crystal & space group & case & experimental value & functional & remark & result \\
\hline
CrCo & P4/mmm & - & - & GGA-PBE & - & volume 10.8 Å^3/atom \\
Ti2NCl & P-6m2 & - & - & DFT-LDA & - & density of states within about 0.4 eV of the Fermi energy 0.589 states/eV per atom \\
HfWCN & P3m1 & C-site B (B_C), 1 out of 9 & - & r²SCAN & - & substitutional energy 1.12 eV \\
WSSe & P-3m1 & two-dimensional crystal, layer count 5 & - & PBE+D3(BJ) & doubtful & IP 4.43 eV \\
Mg4SnSiO8 & P2/m & neutral Mg vacancy (5-fold site), 28-atom cell, from the pure elements & - & RPBE & doubtful: it includes the strain energy of another functional's geometry & formation enthalpy 7.35 eV \\
Co6Cu & R-3m & - & - & SevenNet-l3i5 (machine-learned potential) & - & K0 156 GPa \\
TiO2-II(100) & - & 9.1 Å thick & TiO2 (phase not stated): ionisation energy = 7.3 eV & GGA-PBEsol & - & IP 7.79 eV \\
RuGa3 & P42/mnm & neutral Ga vacancy defect (Vac_Ga) (3-fold site), supercell size: 32 atoms & - & DFT-LDA & - & mean radial shift ⟨Δr⟩ of the defect's first neighbours (negative if inward) 0.026 Å; maximum displacement of a host atom from its unrelaxed position 0.127 Å \\
InGa2Al3As6 & Pm & Ga-site Pb (Pb_Ga) (site 1 of 2), 1 out of 4 & - & HSE & doubtful & total spin magnetic moment of the cell 0.245 Bohr magnetons; maximum spin magnetic moment on a single atom 0.018 Bohr magnetons \\
FePt2Hg & P4/mmm & (110) surface, 4.1 Å film & - & r²SCAN & - & computed VBM–CBM gap 0.00 eV \\
Mo2SeS3 & Cm & two-dimensional crystal, layer count 2 & - & PBE+D3(BJ) & - & cleaving energy 0.54 J/m² \\
GaAl2Sb3 & P3m1 & Sb-site Sn (Sn_Sb) (next to 1 Al and 3 Ga), 1 out of 12 & - & PET-OMat-S (machine-learned potential) & - & substitutional energy 0.58 eV \\
RbSbF6(11-20) & R-3 & 15.5 Å thick & - & DFT-LDA & doubtful: it includes the strain energy of another functional's geometry & E_surf 0.18 J/m² \\
Mg2Zn & I4/mmm & - & - & GGA-PBE & - & density of states within about 0.2 eV of the Fermi energy 0.333 states/eV per atom; mean carrier speed at the Fermi energy 11.88 10⁵ m/s \\
TiNbCN & P-6m2 & Ti-site Mn (Mn_Ti) (next to 5 N), doped with 16.7% manganese & - & DFT-LDA & - & density of states within about 0.4 eV of the Fermi energy 0.488 states/eV per atom; spin polarization near EF -8.39 %; maximum spin magnetic moment on a single atom 2.588 Bohr magnetons \\
Co & Fm-3m & (001) surface, 5.2 Å film & - & GGA-PBEsol & - & magnetization M 1.76 μB per atom \\
WMo2 & P-3m1 & Cr substituting for W, 25% Cr & - & r²SCAN & - & density of states within about 0.4 eV of the Fermi energy 0.609 states/eV per atom \\
Rb2PtC2 & P-3m1 & - & - & GGA-PBE & doubtful & ε∞ (isotropic average) 6.943; isotropically averaged refractive index n(λ → ∞) 2.635 \\
PbO & Pmn21 & - & PbO (phase not stated): formation enthalpy = -217.32 kJ/mol (298.15 K) & r2SCAN+rVV10 & doubtful: it includes the strain energy of another functional's geometry & ΔHf -1.27 eV atom⁻¹ \\
pyrite-type SnO2 & Pa-3 & - & SnO2 (P42/mnm): volume = 11.92 Å³/atom (diffraction) & GGA-PBEsol & - & volume 11.1 Å^3/atom \\
Pb2CdAs2 & Cmc21 & (100) surface, 6.7 Å film & - & GGA-PBEsol & - & conduction band minimum below the vacuum level 3.79 eV \\
WMoS2Se2 & Pm & - & WMoS2Se2 (alloy, P63/mmc): optical gap = 1.74 eV (nanostructure, UV-Vis absorbance) & r2SCAN+D3(BJ) & - & computed largest energy gap near the Fermi level 0.942 eV; computed electronic gap between occupied and empty levels 0.942 eV \\
Si2CGe & P3m1 & - & - & GGA-PBEsol & - & density of states within about 0.4 eV of the Fermi energy 0.238 states/eV per atom \\
Sc5InN6 & C2/m & neutral N vacancy defect (Vac_N) (next to 2 In and 4 Sc), 36-atom simulation cell, with respect to the elemental phases & - & GGA-PBEsol & - & formation enthalpy 2.26 eV \\